Simulation summary

trigonal PtCuAl3 in P3m1, Co(Cu), substitution level 1/6 by PBEsol -> lattice constant a 4.174 Å, lattice constant c 5.038 Å, mean distance from the doped site to its 11 nearest neighbours 2.593 Å, change in volume per atom -0.982 %
monoclinic HfVMo2 in P2/m by PBEsol -> lattice constant a 2.851 Å, lattice constant b 4.308 Å, lattice constant c 5.244 Å, β of the conventional cell 99.61 °
monoclinic LaYNb2O8 in C2, Ti(Nb) (site 2 of 2), substitution level 1/4 by LDA -> lattice constant a 7.010 Å, lattice constant b 10.98 Å, lattice constant c 5.038 Å, mean distance from the doped site to its 4 nearest neighbours 1.856 Å, change in volume per atom -0.868 %
Mg2Zn, (001)-oriented slab, film thickness ~14 Å by PBEsol -> lattice constant a 3.120 Å, lattice constant b 10.31 Å, mean distance to the nearest neighbour 2.764 Å, height between the outermost atoms 12.81 Å
monoclinic NbO2 (niobium dioxide) in C2/m by PBE -> lattice constant a 13.27 Å, lattice constant b 3.890 Å, lattice constant c 6.868 Å, density 5.023 g/cm³, mean distance to the nearest neighbour 1.939 Å, β of the conventional cell 111.3 ° [experiment: NbO2 (I41/a): density = 5.9 g/cm³ (X-ray)]
tetragonal BiCuSeO in P4/nmm by PBE -> lattice constant a 3.955 Å, lattice constant c 9.098 Å [experiment: a = 3.93, c = 8.932 Å (293 K, neutron powder diffraction)]
trigonal B2AlAsSb2 in P3m1 by PBEsol -> lattice constant a 3.793 Å, lattice constant c 9.475 Å
monoclinic TaW2MoSi8 in P2/m by r2SCAN -> lattice constant a 4.557 Å, lattice constant b 4.559 Å, lattice constant c 7.896 Å
trigonal Pt2Ga3 in P-3m1, Sn(Ga) (11-fold site), 16.7% Sn substitution by PBEsol -> lattice constant a 4.311 Å, lattice constant c 5.302 Å, mean distance from the doped site to its 11 nearest neighbours 2.935 Å, change in volume per atom 4.423 %
WS2, sheet by PBE -> lattice constant a 3.186 Å, height between the outermost atoms 3.146 Å
In in I-43m, Sn substituting for In (site 1 of 4), 1 in 29 by PBE -> lattice constant a 11.74 Å, mean distance from the doped site to its 16 nearest neighbours 3.639 Å, change in volume per atom -0.116 %
Al4P3N in P-43m, Ge substituting for P, 1 in 12 by PBE -> lattice constant a 5.231 Å, mean distance from the doped site to its 4 nearest neighbours 2.441 Å, change in volume per atom 0.918 %
monoclinic ZnCr2O2Se2 in Cm by PBEsol -> lattice constant a 11.92 Å, lattice constant b 6.450 Å, lattice constant c 6.642 Å
orthorhombic CuBiSCl2 in Cmcm by r²SCAN+D3(BJ) -> lattice constant a 4.010 Å, lattice constant b 12.55 Å, lattice constant c 8.473 Å [experiment: a = 3.969, b = 12.786, c = 8.597 Å (diffraction, on the paper's own axes)]
trigonal Cd3SSeTe in P3m1 by r2SCAN -> lattice constant a 4.381 Å, lattice constant c 21.46 Å
rhombohedral SnGe7Si2 in R3m by PBEsol -> lattice constant a 4.035 Å, lattice constant c 49.57 Å